Computed values

As measured, As2CaZn2 (P-3m1) at ambient pressure has a volume of 21.03 Å³/atom (diffraction). We ran r2SCAN meta-GGA on As<sub>2</sub>CaZn<sub>2</sub> in P-3m1 (at 4 GPa) and found that its average volume per atom is 19.7 Å3/atom.

As measured, Cd (P63/mmc) has a volume of 21.59 Å³/atom (diffraction). We ran PET-MAD-S 1.6 (machine-learned potential) on hcp Cd (remark: doubtful: it relaxed to a cell whose proportions differ from the given one's by over 8%) and found that its average volume per atom is 22.3 Å3/atom.

We ran DFT (PBEsol) on InPt<sub>2</sub>Sc in Fm-3m and found that its average volume per atom is 17.2 Å3/atom.

In experiments on BaS (Fm-3m), the volume is 32.58 Å³/atom (diffraction). We ran PET-OMat-S+D3(BJ) (machine-learned potential) on rock salt BaS in Fm-3m and found that its average volume per atom is 32.6 Å3/atom.

When BInPSb in R3m (+1.5% biaxial strain in the (0001) plane) is calculated with PET-OMat-S (machine-learned potential), the average volume per atom is 22.8 Å3/atom.

As measured, O3Re (Pm-3m) at ambient pressure has a volume of 13.02 Å³/atom (diffraction). When cubic O<sub>3</sub>Re in Pm-3m (at 20 GPa) is calculated with DFT (PBEsol), the average volume per atom is 12.5 Å3/atom.

As measured, AgInTe2 (I-42d) has a volume of 33.02 Å³/atom (diffraction). When AgInTe<sub>2</sub> in I-42d is calculated with optB88-vdW, the average volume per atom is 35.7 Å3/atom.

When ordered GaSb<sub>0.5</sub>P<sub>0.5</sub> in P-4m2 is calculated with PET-OMAD-S (machine-learned potential), the average volume per atom is 24.0 Å3/atom.

In the lab, Pb (Fm-3m) at ambient pressure shows a volume of 30.32 Å³/atom (diffraction). We ran DFT (PBE) on fcc Pb (at 4 GPa) and found that its average volume per atom is 29.3 Å3/atom.

We ran r²SCAN+SOC on Zr2TaWN2 in P4mm and found that its average volume per atom is 14.8 Å3/atom.

We ran r2SCAN meta-GGA on CSi<sub>2</sub>Sn in Fmm2 (+2% uniaxial strain along [001]) and found that its average volume per atom is 18.9 Å3/atom.

When Al<sub>2</sub>InSc in P4/mmm is calculated with DFT (PBE), the average volume per atom is 19.1 Å3/atom.